DFT results

When GaAl4As5(100) (#82) (13.5 Å film) is calculated with DFT-HSE06, the ionization potential is 5.30 eV.

We ran PBE+D3 on Ge substituting for Al (site 1 of 3) in Al2O3 (R-3) (6.25% Ge) and found that its net spin moment of the cell is 1 μB and its largest spin moment on one atom is 0.238 μB.

We ran DFT-PBE on In-site Cd in Au3AgIn (#156) (1 in 6) and found that its substitution energy is 0.16 eV.

We ran DFT-PBEsol on Ru-site Sb in KLaRu2O6 (#38) (1 in 6) and found that its lattice constant a is 7.449 Å, its lattice constant b is 3.200 Å, its lattice constant c is 10.25 Å, its mean distance from the doped site to its 6 nearest neighbours is 2.026 Å and its change in volume per atom is 1.846 %.

When V5CrSi2 (#115) is calculated with DFT-PBEsol, the computed band gap is 0.00 eV.

When the (010) surface of InGaAlP3 (Cm) (6.0 Å film) is calculated with HSE06@PBE, the electron affinity is 4.57 eV.

In the lab, Tl (P63/mmc) shows a volume of 28.57 Å³/atom (297 K, diffraction). When Tl (P63/mmc) is calculated with CHGNet 0.3.0 (machine-learned potential), the volume is 31.5 Å³ per atom.

We ran DFT-PBE on the (110) surface of MnCoPdNi (Pmm2) (8.6 Å film) and found that its mean distance to the nearest neighbour is 2.476 Å, its distance between the film's outermost nuclei is 6.746 Å and its shortest distance between two atoms is 2.408 Å.

When TaW (#65) is calculated with AM05+SOC, the density of states within about 0.4 eV of the Fermi level is 0.708 states/eV per atom.

We ran DFT-r2SCAN on Pd3Pt2NiSiGe2 (Pm) and found that its density is 12.04 g/cm³, its mean distance to the nearest neighbour is 2.420 Å, its lattice constant a is 6.428 Å, its lattice constant b is 3.581 Å, its lattice constant c is 6.476 Å and its β of the conventional cell is 119.5 °.

Experiment gives GaAlO3 (alloy, R-3c) a band gap of 6.45 eV (film, XPS energy-loss onset). When the neutral Al vacancy in GaAlO3 (#155) (40-atom cell) is calculated with HSEsol, the computed widest gap near the Fermi level is 3.991 eV, the computed gap between filled and empty levels is 1.070 eV, the net spin moment of the cell is 3 μB and the largest spin moment on one atom is 0.600 μB.

We ran WC on N-site C in HfWN2 (#187) (1 in 18) and found that its density of states within about 0.4 eV of the Fermi level is 0.327 states/eV per atom.